r2SCANh predicts that cubic intermetallic MgZrIrIn in #216 (+1.5% biaxial strain parallel to (001)) has a volume per atom of 18.0 Å³/atom.
r2SCAN+SOC gives orthorhombic intermetallic Sc₂IrCu in #71 a volume per atom of 16.7 Å³/atom.
PET-OMAD-S (machine-learned potential) gives monoclinic LaYSc₂Au₄Al₄ in #12 a volume per atom of 20.1 Å³/atom.
HSE06 gives tetragonal intermetallic CuZn₃ in #139 a volume per atom of 13.8 Å³/atom.
PET-OMat-S+D3(BJ) (machine-learned potential) gives triclinic Cu₂TeI₂Br₄ in #2 a volume per atom of 29.7 Å³/atom.
r2SCAN predicts that BeZnPb2Sb2As2 in P1 has a volume per atom of 27.9 Å³/atom.
MS0 predicts that tetragonal YSc₂InN₄ (yttrium scandium indium nitride) in #99 (+1.5% biaxial strain parallel to (001)) has a volume per atom of 12.9 Å³/atom.
HSE06 predicts that Hf2GaBi3 in P-4m2 has a volume per atom of 24.0 Å³/atom.
r2SCAN+rVV10 predicts that tetragonal Mg₂SiGeBi₄ in #82 has a volume per atom of 33.3 Å³/atom.
Measurements on unstrained CdSe (P63mc) find a volume of 28.05 Å³/atom (diffraction). LDA gives wurtzite CdSe in P63mc (-0.75% uniaxial strain along [11-20]) a volume per atom of 27.5 Å³/atom.
PBEsol gives tetragonal ZrTaSi (zirconium tantalum silicide) in #129 a volume per atom of 17.7 Å³/atom.
r2SCAN gives CaMgNi4 in F-43m a volume per atom of 13.9 Å³/atom.